Within WC, L10 PtFe (remark: not the ground state) is found to have a formation energy from the elements of -0.17 eV/atom. As measured, PtFe (P4/mmm) has a formation enthalpy of -45.9 kJ/mol (give or take 0.02).
monoclinic Na3BrI2 in Cc, No. 9 (P1 order with 56% unlike pairs) was studied in MACE-MPA-0 (machine-learned potential), where its formation energy from the elements equals -1.45 eV/atom.
Within LDA, orthorhombic Li4FeAs2 in Immm, No. 71 is found to have a formation energy from the elements of -0.17 eV/atom.
Within SevenNet-0 (machine-learned potential), cubic Os2CoGe in F-43m, No. 216 is found to have a formation energy from the elements of 0.27 eV/atom.
Within SevenNet-0 (machine-learned potential), orthorhombic ScNbF8 in Amm2, No. 38 is found to have a formation energy from the elements of -3.25 eV/atom.
tetragonal Nb4CrMoB4 in P4/m, No. 83 was studied in HSE06 (remark: doubtful: it includes the strain energy of another functional's geometry), where its formation energy from the elements equals -0.69 eV/atom.
K4NiPtSe4 in Cm was studied in SevenNet-l3i5 (machine-learned potential), where its formation energy from the elements equals -0.86 eV/atom.
hexagonal ScCu2Al3 in P6/mmm, No. 191 was studied in PET-OMat-S (machine-learned potential), where its formation energy from the elements equals -0.33 eV/atom.
Within r2SCAN, tetragonal MnCd2 in P4/mmm, No. 123 (remark: not the ground state) is found to have a formation energy from the elements of 0.12 eV/atom.
Li2CdSi in Fm-3m was studied in LDA, where its formation energy from the elements equals -0.21 eV/atom.
PdAuCu2In8 in I4/mmm was studied in MS-PBEl, where its formation energy from the elements equals -0.21 eV/atom.
trigonal Sc9Al3SO2 in P-3m1, No. 164 was studied in SevenNet-l3i5 (machine-learned potential), where its formation energy from the elements equals -1.32 eV/atom.
Hf8Ru3Pt in P4/mmm was studied in r2SCAN, where its formation energy from the elements equals -0.57 eV/atom.
Within r2SCAN, monoclinic Al3Cu7 in Cm, No. 8 is found to have a formation energy from the elements of -0.12 eV/atom.
Within r2SCAN, tetragonal Hf2NbGa2 in P4/mbm, No. 127 is found to have a formation energy from the elements of -0.49 eV/atom.
Within PET-MAD-S 1.6 (machine-learned potential), MgHgSeTe in P3m1 is found to have a formation energy from the elements of -0.72 eV/atom.